{"compound": "CdAl2HfO6", "space_group": "No. 164", "system": "-1.5% (0001) biaxial strain", "method": "DFT (PBE)", "mean atomic volume [Å^3/atom]": 11.3}
{"compound": "BaAu2", "space_group": "No. 191", "measured": "volume 27.44 Å³/atom (diffraction)", "method": "DFT (PBEsol)", "mean atomic volume [Å^3/atom]": 27.4}
{"compound": "PbGePAs", "space_group": "No. 160", "system": "pressurized to 2 GPa", "method": "PBE0", "theoretical electronic band gap [eV]": 1.16}
{"compound": "CoCuAl2", "space_group": "No. 123", "system": "-1.5% uniaxial strain parallel to [100]", "method": "AM05", "DOS within ~0.2 eV of EF [states/eV per atom]": 0.524, "average band velocity magnitude at EF [10⁵ m/s]": 4.352, "largest local magnetic moment (spin contribution) [μB]": 0.001}
{"compound": "Ga3P2As", "space_group": "P3m1", "system": "+0.75% uniaxial strain along [0001]", "method": "DFT-LDA", "mean transverse strain ε_trans [%]": -0.138}
{"compound": "HfSi2", "space_group": "P6/mmm", "method": "SCAN", "DOS within ~0.2 eV of EF [states/eV per atom]": 0.494, "average band velocity magnitude at EF [10⁵ m/s]": 7.953, "total-energy difference E − E_Cmcm [meV per atom]": 453.0}
{"compound": "ZrSiGe2", "space_group": "No. 156", "method": "PET-MAD-S 1.6 (machine-learned potential)", "E_f [eV atom⁻¹]": 0.29}
{"compound": "K4CdP2", "space_group": "No. 166", "system": "uniaxial strain ∥ [11-20]: +1.6%, transverse dimensions constant", "method": "DFT (PBEsol)", "remark": "doubtful", "average high-frequency dielectric constant": 4.985, "directionally averaged long-wavelength refractive index": 2.233}
{"compound": "TaWSe4", "space_group": "No. 59", "system": "+2% uniaxial strain parallel to [001]", "method": "PBE+D3(BJ)", "longest center-to-vertex distance in the Se coordination polyhedron [angstrom]": 2.606, "mean transverse strain ε_trans [%]": -0.329}
{"compound": "PbHgSeTe", "space_group": "No. 160", "method": "DFT (PBE)", "mean atomic volume [Å^3/atom]": 29.9}
{"compound": "scheelite-type YAsO4", "space_group": "No. 88", "measured": "a = 4.982, c = 11.207 Å (single crystal, single-crystal X-ray diffraction); YAsO4 (chernovite (zircon type), I41/amd): density 4.85 g/cm³", "method": "DFT (PBEsol)", "mass density [g/cc]": 5.444, "nearest-neighbor distance averaged over all atoms [angstrom]": 1.820, "length of lattice vector a [angstrom]": 4.996, "lattice constant c [angstrom]": 11.14}
{"compound": "BaSnO2Te", "space_group": "No. 123", "method": "r2SCAN+D3(BJ)", "E_f [eV atom⁻¹]": -1.28}
{"compound": "Mo3ReS5Se3", "space_group": "No. 8", "system": "+2.4% (100) biaxial strain", "method": "PBE+D3(BJ)", "longest center-to-vertex distance in the Mo coordination polyhedron [angstrom]": 2.575, "out-of-plane strain ε⊥ for the (100) orientation [%]": -1.158}
{"compound": "FeCu4", "space_group": "No. 166", "method": "DFT (PBE)", "length of lattice vector a [angstrom]": 2.551, "lattice constant c [angstrom]": 31.76, "mass density [g/cc]": 8.627, "nearest-neighbor distance averaged over all atoms [angstrom]": 2.551}
{"compound": "WMoS2Se2", "space_group": "No. 8", "system": "+0.8% uniaxial strain parallel to [010]", "measured": "WMoS2Se2 (alloy, P63/mmc): optical gap 1.74 eV (nanostructure, UV-Vis absorbance)", "method": "DFT-LDA", "theoretical direct gap Eg,dir [eV]": 1.277}
{"compound": "TiMn3Ag2O8", "space_group": "No. 36", "method": "PBE+U", "largest local magnetic moment (spin contribution) [μB]": 3.940}
{"compound": "NiCoSi4", "space_group": "No. 166", "method": "DFT (PBE)", "mass density [g/cc]": 4.900, "nearest-neighbor distance averaged over all atoms [angstrom]": 2.311, "length of lattice vector a [angstrom]": 3.803, "lattice constant c [angstrom]": 18.67, "mean distance d_avg of the 8 nearest atoms from the Ni site [angstrom]": 2.349}
{"compound": "4H-SiC", "system": "P = 12 GPa, initial structure P63mc, form 1", "measured": "SiC (4H, P63mc) at ambient pressure: band gap 3.26 eV (300 K)", "method": "GW (G0W0@PBE)", "theoretical electronic band gap [eV]": 3.16}
{"compound": "SrAl2SnO6", "space_group": "No. 164", "method": "DFT (PBE)", "remark": "doubtful", "harmonic mean of the directional hole effective masses [m0]": 3.986}
{"compound": "MgCdGeSiO6", "space_group": "No. 146", "system": "+3% (0001) biaxial strain", "method": "DFT (PBEsol)", "mean atomic volume [Å^3/atom]": 10.5}
{"compound": "CdI2-type FeBr2", "space_group": "No. 164", "measured": "ordered moment 4.4 μB (hexagonal, for Fe, neutron diffraction)", "method": "r2SCAN+rVV10", "DOS within ~0.4 eV of EF [states/eV per atom]": 0.724, "largest local magnetic moment (spin contribution) [μB]": 3.575}
{"compound": "Cs2TlBiBr6", "space_group": "Fm-3m", "system": "-0.75% biaxial strain in the (001) plane", "method": "DFT (PBE)", "mean atomic volume [Å^3/atom]": 43.7}
{"compound": "Al2AsSb", "space_group": "R3m", "system": "-1.5% uniaxial strain along [0001]", "method": "DFT (PBEsol)", "mean transverse strain ε_trans [%]": 0.348}
{"compound": "Cd2As3I", "space_group": "No. 15", "system": "(001) in-plane biaxial strain of +4.5%, no out-of-plane cell relaxation", "method": "PET-OMat-S (machine-learned potential)", "ΔE vs. the undeformed cell [meV per atom]": 25.54, "⟨σ∥⟩ (tension positive) [GPa]": 2.771}
{"compound": "MgZrBi2", "space_group": "No. 166", "system": "+0.5% uniaxial strain parallel to [0001]", "method": "DFT (PBEsol)", "mean transverse strain ε_trans [%]": -0.201}
{"compound": "CeIr2Ga2", "space_group": "No. 139", "method": "DFT (PBEsol)", "largest local magnetic moment (spin contribution) [μB]": 0.498}
{"compound": "NbRh", "space_group": "No. 51", "system": "-1% uniaxial strain parallel to [010]", "measured": "NbRh (Pmma): a = 4.51, b = 2.813, c = 4.808 Å (diffraction, on the paper's own axes)", "method": "r2SCAN meta-GGA", "length of lattice vector a [angstrom]": 4.595, "b-axis length [angstrom]": 2.784, "lattice constant c [angstrom]": 4.896, "mass density [g/cc]": 10.38, "nearest-neighbor distance averaged over all atoms [angstrom]": 2.743, "distance from niobium to the closest atom in its first coordination shell [angstrom]": 2.743}
{"compound": "In4N2PAs", "space_group": "No. 6", "method": "DFT (PBEsol)", "mean atomic volume [Å^3/atom]": 20.7}
{"compound": "GaAl5PAs5", "space_group": "No. 156", "system": "-2.25% (0001) biaxial strain", "method": "GFN1-xTB (tight binding)", "mean atomic volume [Å^3/atom]": 16.8}
{"compound": "TiSTe", "system": "sheet, +2% uniaxial strain along a shortest lattice vector", "method": "PET-OMat-S (machine-learned potential)", "ΔE vs. the undeformed cell [meV per atom]": 1.957, "uniaxial stress (tension positive) [N/m]": 0.868}
{"compound": "HfZr2S5Se", "space_group": "P3m1", "method": "HSE06@PBE", "theoretical electronic band gap [eV]": 1.19}
{"compound": "TaNb2N3", "space_group": "No. 38", "system": "-1% uniaxial strain parallel to [100]", "method": "DFT (PBEsol)", "DOS within ~0.4 eV of EF [states/eV per atom]": 0.207}